Calculated properties

formula, symmetry, functional, remark, result, lab value
cubic Pd3 S4 Yb1, No. 223, DFT (r2SCAN), the magnetic order is undecided, maximum magnetic moment on an individual atom 0.39 μB; net magnetization 0.03 T; modulus of the electron spin polarization P(EF) 70 %; energy by which FM order is favored over the best competing order 4 meV per magnetic atom, -
rhombohedral Dy1 N2 Pa1, No. 166, DFT (r2SCAN), -, E_form -1.9 eV atom⁻¹, -
LiInSe2, Pna21, hybrid DFT (HSE06), -, calculated VBM–CBM gap 2.7 eV, "band gap = 2.83 eV (300 K, UV-vis-NIR transmission)"
AgCrTiS4, P2/m, r2SCAN+rVV10, -, magnetization M 0.0 μB/atom, -
monoclinic O2 Te1, No. 14, "a calculation of effective masses (r2SCAN on HSE06's structure, without spin-orbit coupling)", -, average hole effective mass (r2SCAN) 1.21 m0; electron effective mass for density of states calculations 0.87 m0; smallest principal value of the conduction-band effective mass tensor 0.40 m0; heaviest principal electron mass 1.85 m0; interband spacing to the next-higher band at the electron band edge 0.70 eV; hole DOS mass 1.30 m0, -
monoclinic Ga1 Mo1 O4, No. 12, r2SCAN+rVV10, without LO-TO splitting, maximum zone-center phonon frequency (no LO-TO splitting) 854 cm-1, -
tetragonal Nb1 P1, No. 109, DFT (r2SCAN), -, volume per atom 16 Å³ per atom, -
triclinic F4 H3 N1 O2, No. 1, rev-vdW-DF2, -, magnetization M 0.0 μB/atom, -